Simulation summary

Compound  Space group  System  Method  Remark  Result  experiment
UBi2O6  P-3m1  +3% biaxial strain in the (0001) plane, other dimensions held  PBEsol  without LO-TO splitting  top zone-centre optical mode 622 cm^-1  -
Fe$_{10}$CoPt  P$\bar{1}$  -  r²SCAN  -  magnetization M 2.5 μB per atom  -
Ta8Co3NiAl12  R-3m  at 10 GPa  r²SCAN  -  unit-cell edge length a 9.963 angstrom; lattice parameter c 11.61 angstrom; density 10.02 g/cc; nearest-neighbor distance averaged over all atoms 2.548 angstrom; smallest first-neighbour distance of aluminum 2.402 angstrom; maximum first-shell Al–neighbour separation r$_{max}$ 2.878 angstrom  -
η-AuSn$_{4}$  Ccce  initial space group Ccce  LDA  -  N(E) within ~0.2 eV of E$_{F}$ 0.450 states/eV per atom  -
CuPo  F-43m  -  r²SCAN+SOC  -  N(E) within ~0.2 eV of E$_{F}$ 0.570 states/eV per atom; mean Fermi speed 6.025 10⁵ m/s  -
LiGaC$_{4}$N$_{4}$  P$\bar{4}$3m  -  WC  -  CBM effective mass 2.65 mₑ  -
LaIn2  Cmmm  -  PBEsol  -  density 7.531 g/cc; nearest-neighbor distance averaged over all atoms 3.051 angstrom; unit-cell edge length a 4.951 angstrom; lattice parameter b 8.575 angstrom; lattice parameter c 3.828 angstrom; average distance from the La site to its 14 nearest neighbors 3.496 angstrom  -
Mn3Pd4  C2/m  -  HSE06  not the ground state  E$_{form}$ -0.5 eV/atom  -
CsRbO2  Aem2  C2 order with 50% unlike pairs  HSE06  -  configurational energy (C2/c ordering taken as zero) -0.043 meV per atom  -
NbTa$_{4}$PtAl$_{2}$  Pm  -  HSE06  -  volume 17 Å³ per atom  -
Ti$_{4}$NiAg  P4/mmm  -  HSEsol  -  frequency of the lowest Γ-point optical mode (negative values denote imaginary frequencies) 100.1 cm^-1  -
Nb$_{7}$Ge  I4/mmm  -  r²SCAN  -  E$_{form}$ -0.1 eV/atom  -
Cu$_{2}$ZnPbS$_{2}$Se$_{2}$  Fmm2  -  r²SCAN+SOC  -  calculated energy band gap 0.0 eV  -
Hg5ZnS4Te2  P3m1  -  PBEsol  without LO-TO splitting  top zone-centre optical mode 300 cm^-1  -
La3RuPb  Pm-3m  on the lattice of La3RuSn  SCAN  -  N(E) within ~0.2 eV of E$_{F}$ 0.527 states/eV per atom  -
L10 CoPt  P4/mmm  +1% uniaxial strain along [001]  PBEsol  -  average lateral strain -0.296 %  -
UAsS  I4/mmm  -  HSE06  -  magnetization M 0.9 μB per atom  UAsS (P4/nmm): saturation moment per atom = 0.39 μB (4.2 K, spontaneous moment from easy-axis magnetisation)
CaPb$_{2}$O$_{5}$  C2/c  -  GLLB-SC  doubtful  hole eff. mass (directional harmonic avg.) 1.844 mₑ  -
Y$_{2}$Mn$_{2}$Ga$_{2}$B  C2/m  +1% biaxial strain parallel to (100), zero out-of-plane strain  SOGGA  -  N(E) within ~0.2 eV of E$_{F}$ 0.655 states/eV per atom  -
MgCrRh2  P4/mmm  -  WC  -  N(E) within ~0.2 eV of E$_{F}$ 0.981 states/eV per atom; mean Fermi speed 1.892 10⁵ m/s; degree of spin polarisation around E$_{F}$ 75.62 %; maximum atom-resolved spin moment 2.062 Bohr magnetons  -
ScAgZnAl  F$\bar{4}$3m  -  HSE12  -  c$_{44}$ 63.21 GPa; Voigt-Reuss-Hill Poisson ratio ν$_{VRH}$ 0.316; longitudinal sound velocity v$_{l}$ (polycrystalline) 4.973 km/s; transverse sound velocity v$_{t}$ of the polycrystalline aggregate 2.580 km/s; θ$_{D}$^el 333.2 K  -
Ti$_{2}$N$_{2}$O  P$\bar{3}$m1  -  HSE06  -  calculated minimum direct band gap 1.938 eV; hole eff. mass (directional harmonic avg.) 0.315 mₑ  -
RhNiAgIn3  Amm2  +1% biaxial strain in the (001) plane  PBEsol  -  N(E) within ~0.2 eV of E$_{F}$ 0.434 states/eV per atom; average in-plane stress (tensile positive) 1.875 GPa  -
PbTeWO$_{6}$  P3  -  HSE06  -  CBM effective mass 1.02 mₑ  -
RuPtCoAl3  P4mm  +1.5% biaxial strain in the (001) plane  PBEsol  -  unit-cell edge length a 3.032 angstrom; lattice parameter c 8.587 angstrom; density 9.173 g/cc; nearest-neighbor distance averaged over all atoms 2.544 angstrom; smallest first-neighbour distance of cobalt 2.494 angstrom; maximum first-shell Co–neighbour separation r$_{max}$ 3.032 angstrom  -
Ti$_{5}$Pt$_{4}$NiGe$_{5}$  R3m  under 6 GPa  PET-OMat-S (machine-learned potential)  -  volume 17 Å³ per atom  -
NaNbWO$_{6}$  P$\bar{4}$2$_{1}$m  +1% biaxial strain parallel to (001), zero out-of-plane strain  r²SCAN  doubtful  CBM effective mass 0.90 mₑ  -
PbTi$_{2}$HfO$_{6}$  Fm$\bar{3}$m  under 8 GPa  optB86b-vdW  doubtful  magnetization M 0.1 μB per atom  -
In$_{2}$ZnN  Cmcm  -  PBEsol  -  E$_{form}$ 0.2 eV/atom  -
InGa2B2Bi5  R3m  +3.6% biaxial strain in the (0001) plane, other dimensions held  vdW-DF  -  N(E) within ~0.2 eV of E$_{F}$ 0.200 states/eV per atom  -
NaTaF6  Fm-3m  +2% biaxial strain in the (111) plane  r²SCAN  -  volume 18 Å³ per atom  -
Sr$_{2}$TcO$_{4}$  I4/mmm  -  PBEsol  -  optical reflectance for 589 nm light 2.046 %; 589 nm refractive index 1.321; extinction coefficient k at 589 nm 0.085; 193 nm refractive index 2.398; extinction coefficient k at 193 nm 0.960  -